First-principles data

cubic RhSbTe (P2<sub>1</sub>3)
functional: r2SCAN+rVV10
magnetization M: 0.00 μB per atom

rhombohedral Sr<sub>2</sub>Ca<sub>2</sub>Al<sub>15</sub> (R-3m), (01-12)-oriented surface
functional: DFT-r2SCAN
work function Φ: 3.41 eV

tetragonal YB<sub>4</sub> (P4/mbm), interstitial B (B<sub>i</sub>)
functional: DFT-r2SCAN
binding energy for single-B insertion: -2.47 eV
relaxation volume of one B interstitial: 5.1 Å3
net cell magnetic moment change ΔM for one added B atom: 0.00 μB

rhombohedral CsBiF<sub>6</sub> (R-3), (11-20)-oriented surface
functional: r2SCAN+rVV10
semi-local DFT electron affinity (EA): 6.21 eV
ionization energy (IE) calculated with a semilocal XC functional: 10.14 eV

orthorhombic K<sub>2</sub>Zn<sub>3</sub>Te<sub>4</sub> (Ibam), (001)-oriented surface
functional: r2SCAN+rVV10
remark: may be polar
surface energy per unit area: 0.75 J/m²

ZnGaAlS4 (I-4)
functional: DFT-r2SCAN
modulus of rigidity: 31 GPa
tensile modulus: 78 GPa

trigonal SnTe<sub>2</sub> (P-3m1), (12-31)-oriented surface
functional: vdW-DF3-opt2
surface energy per unit area: 0.40 J/m²

LuPtP (Pnma)
functional: DFT-r2SCAN
remark: with spin-orbit coupling
energy relative to competing phases: 75 meV per atom

trigonal TiNbFe<sub>4</sub> (P-3m1)
functional: DFT-r2SCAN
atomic volume: 13.5 Å³ per atom

orthorhombic Zr<sub>3</sub>TaN<sub>2</sub> (Cmcm), (011)-oriented surface
functional: DFT-r2SCAN
work function Φ: 3.92 eV

tetragonal Li<sub>2</sub>ZnSnTe<sub>4</sub> (I-42m)
functional: DFT-r2SCAN
ρ<sub>calc</sub>: 4.71 g/cm3
energy relative to competing phases: 13 meV per atom
cohesive energy: 2.78 eV atom⁻¹

tetragonal perovskite NaTaO<sub>3</sub>, (102)-oriented surface
functional: DFT-r2SCAN
ionization potential: 6.70 eV

orthorhombic Y<sub>4</sub>BeS<sub>2</sub> (Cmcm)
functional: DFT-r2SCAN
remark: the magnetic order is undecided
magnetization M: 0.10 μB per atom

Hg3SeS2 (Cc), (010) surface
functional: DFT-r2SCAN
ionization potential: 5.65 eV

rhombohedral CaSnO<sub>3</sub> (R-3), (01-12)-oriented surface
functional: DFT-r2SCAN
ionization energy (IE) calculated with a semilocal XC functional: 6.17 eV
semi-local DFT electron affinity (EA): 2.33 eV
observed: CaSnO3 (Pnma): ionisation energy 8.305 eV (film, 12 nm, in situ UPS)

Cu2SnTe3 (Imm2), (031) surface
functional: r2SCAN+rVV10
surface energy per unit area: 0.44 J/m²

tetragonal TlAgTe (I4/m)
functional: DFT-HSE06
calculated direct gap E<sub>g</sub>^dir: 1.51 eV
calculated band-gap energy (incl. SOC): 1.21 eV

orthorhombic ScGe<sub>2</sub> (Cmcm), (130)-oriented surface
functional: DFT-PBEsol
work function Φ: 4.08 eV

rhombohedral Ca<sub>2</sub>Ag<sub>12</sub>Al<sub>5</sub> (R-3m), (0001)-oriented surface
functional: the study of adsorption in HSE06+D4 (starting from r2SCAN's structures)
HSE06+D4 adsorption energy of sulfur: -2.226 eV

monoclinic KSbP<sub>2</sub>S<sub>6</sub> (P2<sub>1</sub>), (100)-oriented surface
functional: DFT-r2SCAN
surface energy per unit area: 0.15 J/m²

elpasolite Rb<sub>2</sub>NaSmF<sub>6</sub>
functional: DFT-r2SCAN
modulus of rigidity: 20 GPa
tensile modulus: 52 GPa

tetragonal La<sub>2</sub>MgSi<sub>2</sub> (P4/mbm)
functional: DFT-r2SCAN
modulus of rigidity: 45 GPa
tensile modulus: 111 GPa

tetragonal MgIn<sub>2</sub>SnN<sub>4</sub> (I-42m)
functional: DFT-r2SCAN
ρ<sub>calc</sub>: 6.03 g/cm3
energy relative to competing phases: 19 meV per atom
cohesive energy: 3.89 eV atom⁻¹

monoclinic Ag<sub>2</sub>GeTeS<sub>2</sub> (Cc)
functional: r2SCAN+rVV10
ρ<sub>calc</sub>: 5.67 g/cm3
cohesive energy: 3.36 eV atom⁻¹

CsNa2F3 (Immm)
functional: r2SCAN+rVV10
formation energy from the elements: -2.93 eV atom⁻¹

orthorhombic Na<sub>2</sub>Te<sub>2</sub>O<sub>7</sub> (Imma), face: (0 1 0)
functional: DFT-r2SCAN
(010) surface energy (lowest-energy termination): 0.76 J/m²

ZrVW (Imma), no spin
functional: DFT-r2SCAN
atomic volume: 17.4 Å³ per atom

Nb<sub>2</sub>CS MAX phase
functional: DFT-PBEsol
formation energy from the elements: -0.93 eV atom⁻¹

tetragonal Nb<sub>4</sub>N<sub>3</sub>, Be interstitial defect (Be<sub>i</sub>)
functional: DFT-r2SCAN
relaxation volume of one Be interstitial: 6.7 Å3
net cell magnetic moment change ΔM for one added Be atom: 0.00 μB

hexagonal SmPdIn (P-62m), (11-21)-oriented surface
functional: the study of adsorption in HSE06 (starting from r2SCAN's structures)
remark: on one of two sides that nearly tie
adsorption energy E<sub>ads</sub> of H at the HSE06 level: -0.59 eV
adsorption energy E<sub>ads</sub> of S at the HSE06 level: -2.325 eV
HSE06 adsorption energy difference ΔE_H* − ΔE_S*: 1.74 eV

triclinic Sr<sub>11</sub>LaFe<sub>6</sub>Mo<sub>6</sub>O<sub>36</sub> (P1)
functional: r2SCAN+U
atomic volume: 12.4 Å³ per atom

tetragonal Li<sub>2</sub>MgTiO<sub>4</sub> (I-42m)
functional: DFT-HSE06
magnetization M: 0.00 μB per atom